{"formula": "antiperovskite Mn3CuN", "sg": "Pm-3m", "xc": "r2SCAN meta-GGA", "remark": "the magnetic order is undecided", "largest atomic magnetic moment [μ_B]": 3.18, "magnetic polarization J [T]": 2.04, "absolute value of the spin polarization at E_F [%]": 6, "E(lowest non-FM order) − E(FM) [meV per magnetic atom]": 2, "observed": "Mn3CuN (tetragonal, P4/mmm): ordered moment 1.12 μB (for Mn, Mn III site, approximate)"}
{"formula": "monoclinic TcNdB2O8", "sg": "C2, #5", "xc": "r²SCAN+rVV10", "theoretical density [g/cm^3]": 3.55, "signed distance to the hull of all other phases (positive above) [meV/atom]": 13}
{"formula": "orthorhombic FeBaO2F", "sg": "Pma2, #28", "xc": "r2SCAN meta-GGA", "E_form [eV per atom]": -2.7}
{"formula": "Rb2PaWO6", "sg": "I4/mmm", "xc": "r²SCAN+U", "E(lowest non-FM order) − E(FM) [meV per magnetic atom]": -23.7}
{"formula": "tetragonal Th3Co2Te4", "sg": "I-42d, #122", "xc": "DFT (PBE)", "theoretical density [g/cm^3]": 10.06, "signed distance to the hull of all other phases (positive above) [meV/atom]": 38, "E_coh [eV per atom]": 5.17, "density of states at the Fermi level [per eV per atom]": 0.89}
{"formula": "BeCO3", "sg": "P42/mnm", "xc": "r2SCAN meta-GGA", "net spin moment [μB per atom]": 0.0}
{"formula": "tetragonal Rh3KGe2Sb", "sg": "I4/mmm, #139", "case": "non-spin-polarized", "xc": "r²SCAN+rVV10", "volume [Å³/atom]": 22}
{"formula": "rhombohedral Be2Os3Ru2Ti3", "sg": "R-3m, #166", "xc": "r2SCAN meta-GGA", "incompressibility [GPa]": 242}
{"formula": "hexagonal Tl4HgMg4Li", "sg": "P6_3/mmc, #194", "xc": "r2SCAN meta-GGA", "volume [Å³/atom]": 24}
{"formula": "orthorhombic AlIrHo", "sg": "Pnma, #62", "xc": "DFT (PBE)", "E_form [eV per atom]": -1.0}
{"formula": "orthorhombic osmium dioxide (OsO2)", "sg": "Pnma, #62", "xc": "r2SCAN meta-GGA", "volume [Å³/atom]": 10, "observed": "OsO2 (P42/mnm): volume 10.75 Å³/atom (diffraction)"}
{"formula": "rhombohedral Cd3CuNaS4", "sg": "R3m, #160", "xc": "r²SCANh", "calculated minimum direct band gap [eV]": 0.87, "theoretical density [g/cm^3]": 4.56, "signed distance to the hull of all other phases (positive above) [meV/atom]": 9}
{"formula": "Be2(BH4)F3", "sg": "P-1", "xc": "r²SCAN+rVV10", "net spin moment [μB per atom]": 0.0}
{"formula": "BaCuO2", "sg": "Cmcm", "xc": "r²SCAN+rVV10", "volume [Å³/atom]": 16}
{"formula": "orthorhombic Ir2NiLi", "sg": "Imm2, #44", "xc": "r2SCAN meta-GGA", "volume [Å³/atom]": 13}
{"formula": "WSe2", "sg": "R3m", "xc": "DFT (PBE)", "volume [Å³/atom]": 25, "observed": "WSe2 (P63/mmc): volume 20.15 Å³/atom (diffraction)"}